Na2Mn(SO4)F2 (space group P-1); DFT (r2SCAN); largest local moment: 4.17 μB; saturation magnetization: 0.00 T; FM stabilisation energy against the most favourable competing order: -10 meV per magnetic atom
VFeB2 (space group Pmc21); DFT (r2SCAN); ρ_calc: 6.20 g/cc; energy above the lowest-energy combination of other phases: 75 meV per atom; atomization energy per atom: 5.98 eV atom⁻¹; Fermi-level density of states: 0.46 per eV per atom
Pb2HgWO6 (space group P-1); DFT (r2SCAN); ρ_calc: 8.66 g/cc; energy above the lowest-energy combination of other phases: 4 meV per atom; atomization energy per atom: 4.69 eV atom⁻¹
Sr2CuRuO6 (space group R-3); DFT (r2SCAN); calculated band-gap energy: 0.25 eV
Co3TeO6 (space group R3); DFT (r2SCAN) (remark: the magnetic order is undecided); largest local moment: 2.54 μB; saturation magnetization: 0.33 T; FM stabilisation energy against the most favourable competing order: -17 meV per magnetic atom; vs expt.: ordered moment 2.87 μB (for Co, 1.5 K, neutron powder diffraction)
CrOF (space group Pmn21); hybrid DFT (HSE06); lowering of the HSE06 energy gap when all spins are set parallel: 0.88 eV; HSE06 band gap in the ferromagnetic state: 3.02 eV
Ca3Ir (space group P42/mnm); DFT (r2SCAN); average volume per atom: 29.6 A^3/atom
CaEu3MgTe5 (space group R3m); DFT (r2SCAN); calculated band-gap energy: 0.00 eV